Simulation summary

formula; symmetry; system; measured; theory; calculated largest Eg near the Fermi energy [eV]; calculated energy separation between the highest filled and lowest empty states [eV]
ZnO2; Pa-3; Zn-site Mg, 12.5% Mg substitution; ZnO2 (Pa-3): band gap = 4.5 eV (nanostructure, optical measurement); evGW@r2SCAN; 6.329; 6.329
AuCoO2; P63/mmc; -; -; DFT-HSE06; 1.539; 1.539